First-principles data

In experiments on unstrained AlPO4 (P3121), the volume is 12.89 Å³/atom (diffraction). r²SCAN+D3(BJ)-ATM gives AlPO₄ (P2₁) (under biaxial strain of -1.2% in the (001) plane) a cell volume per atom of 14.5 Å³/atom.
PET-MAD-S 1.6 (machine-learned potential) predicts that SrClBr (R3̄m) (under biaxial strain of -1% in the (112̄0) plane) has a cell volume per atom of 30.8 Å³/atom.
LDA predicts that InAl3SbAs3 (P3m1) (-1.5% biaxial strain in the (10-10) plane) has a cell volume per atom of 24.5 Å³/atom.
PET-MAD-S 1.6 (machine-learned potential) gives Ta₂Mo₅ (I4/mmm) a cell volume per atom of 16.4 Å³/atom.